DFT results

Heusler MnCo2Si (Fm-3m), -1% biaxial strain in the (001) plane by DFT-r2SCAN → total magnetic moment per atom 1.25 μB per atom [measured: unstrained MnCo2Si (L2_1 full Heusler, Fm-3m): saturation moment per atom 1.268 μB (4 K, neutron diffraction)]
tetragonal TbOs2Si2 (I4/mmm) by DFT (LDA) → total magnetic moment per atom 0.00 μB per atom
tetragonal Mn2Fe4Al3In3 (I4/mmm) by DFT-HSE06 → total magnetic moment per atom 1.61 μB per atom
tetragonal FeCu4S4 (I-42m), under uniaxial strain of +2% in the [001] direction by DFT (LDA) → total magnetic moment per atom 0.44 μB per atom
Co2Pt2IrAl (P4mm) by DFT (LDA) → total magnetic moment per atom 0.58 μB per atom
cubic VFe3 (Pm-3m) by DFT (LDA) → total magnetic moment per atom 0.50 μB per atom
hexagonal Ni3In (P6_3/mmc), -2.4% strain along the [1-100] axis, no transverse cell relaxation by HISS → total magnetic moment per atom 0.61 μB per atom
Hf2ZrMoSe8 (C2/m) by BEEF-vdW (remark: not the ground state) → total magnetic moment per atom 0.00 μB per atom